Task: estimate the r2SCAN result for Ag1 La5 Te8 [I4̄, No. 82].
Answer: cell parameter a 9.608 Å and lattice parameter c 9.859 Å

Q: What does r2SCAN give for ordered Cd₀.₂₅Zn₀.₇₅S₀.₇₅Te₀.₂₅ [P3m1, No. 156]?
A: The cell parameter a is 3.978 Å and the lattice parameter c is 26.77 Å.

Task: estimate the r2SCAN+D3(BJ) result for CuCN2 [Cmcm].
Answer: cell parameter a 2.953 Å, b lattice parameter 6.088 Å, lattice parameter c 9.384 Å, calculated density 4.077 g/cm^3, average nearest-neighbor distance ⟨dNN⟩ 1.421 Å and average interlayer spacing 3.044 Å
In experiments on CuCN2 (Cmcm), a = 2.992, b = 6.178, c = 9.4 Å (diffraction, on the paper's own axes).

Task: estimate the r2SCAN result for the point defect Zn_Ag in Ag1 Al3 As2 Te2 [P4̄m2, No. 115] (substituted fraction x = 1/4).
Answer: cell parameter a 4.174 Å, lattice parameter c 12.12 Å, doped-site bond distance d_avg, averaged over the 4 nearest neighbours 2.661 Å and volume change per atom -0.796 %

Q: What does r2SCAN give for Zn substituting for Al in YAlO3 [Pnma] (1 in 8)?
A: The cell parameter a is 5.396 Å, the b lattice parameter is 7.389 Å, the lattice parameter c is 5.190 Å, the doped-site bond distance d_avg, averaged over the 6 nearest neighbours is 2.013 Å and the volume change per atom is 1.659 %.

Task: estimate the r2SCAN result for the point defect Li_Ag in Ag1 Au2 [I4/mmm, No. 139] (substituted fraction x = 1/9).
Answer: cell parameter a 2.871 Å, lattice parameter c 12.59 Å, doped-site bond distance d_avg, averaged over the 12 nearest neighbours 2.864 Å and volume change per atom -0.673 %

Task: estimate the r2SCAN+D3(BJ) result for the point defect Se_S (site 1 of 2) in zirconium(IV) sulfide [P6₃mc, No. 186] (substituted fraction x = 1/16).
Answer: cell parameter a 3.684 Å, lattice parameter c 11.86 Å, doped-site bond distance d_avg, averaged over the 3 nearest neighbours 2.685 Å and volume change per atom 0.868 %

Q: What does r2SCAN give for Zr2PdAl [P4/mmm]?
A: The cell parameter a is 3.037 Å and the lattice parameter c is 8.055 Å.

Q: What does r2SCAN give for the point defect Ge_In in In1 Pb3 Zr5 [P6₃/mcm, No. 193] (substituted fraction x = 1/4)?
A: The cell parameter a is 8.881 Å, the lattice parameter c is 5.997 Å, the doped-site bond distance d_avg, averaged over the 8 nearest neighbours is 2.830 Å and the volume change per atom is -0.815 %.

Q: What does HSE06 give for the point defect Na_Ag in chalcopyrite silver aluminium selenide (substituted fraction x = 1/10)?
A: The cell parameter a is 6.048 Å, the lattice parameter c is 10.92 Å, the doped-site bond distance d_avg, averaged over the 4 nearest neighbours is 2.783 Å and the volume change per atom is 0.708 %.

Task: estimate the r2SCAN result for the point defect N_O (site 1 of 3) in thortveitite-type YbDS (doped with 7.14% nitrogen).
Answer: cell parameter a 6.832 Å, b lattice parameter 8.849 Å, lattice parameter c 4.774 Å, doped-site bond distance d_avg, averaged over the 2 nearest neighbours 1.689 Å and volume change per atom 0.644 %

Task: estimate the r2SCAN result for the point defect Cl_S (site 2 of 2) in In2 S2 Se2 Zn1 [P1, No. 1] (substituted fraction x = 1/10).
Answer: cell parameter a 5.627 Å, b lattice parameter 5.677 Å, lattice parameter c 6.982 Å, doped-site bond distance d_avg, averaged over the 3 nearest neighbours 2.636 Å and volume change per atom 1.874 %

Task: estimate the r2SCAN result for the point defect Ca_Mg (site 1 of 2) in Mg2 Rh1 Sr1 [R3m, No. 160] (substituted fraction x = 1/16).
Answer: cell parameter a 4.610 Å, lattice parameter c 17.04 Å, doped-site bond distance d_avg, averaged over the 6 nearest neighbours 3.008 Å and volume change per atom 0.635 %

Q: What does r2SCAN give for I substituting for Te (next to 3 La, 1 Sc and 2 Y) in La3Y2ScTe6 [P-1] (1 in 18)?
A: The cell parameter a is 4.408 Å, the b lattice parameter is 8.967 Å, the lattice parameter c is 10.00 Å, the doped-site bond distance d_avg, averaged over the 6 nearest neighbours is 3.290 Å and the volume change per atom is 0.203 %.

Q: What does r2SCAN give for the point defect As_Se in Ag1 La1 Se1 Sr1 Te2 [Cmcm, No. 63] (substituted fraction x = 1/6)?
A: The cell parameter a is 4.503 Å, the b lattice parameter is 14.69 Å, the lattice parameter c is 11.24 Å, the doped-site bond distance d_avg, averaged over the 6 nearest neighbours is 2.922 Å and the volume change per atom is -0.184 %.

Q: What does HSE06 give for P substituting for O in BaWO4 [C2/c] (1 in 16)?
A: The cell parameter a is 5.731 Å, the lattice parameter c is 13.12 Å, the mean distance between the dopant and the closest atom is 2.270 Å and the volume change per atom is 5.713 %.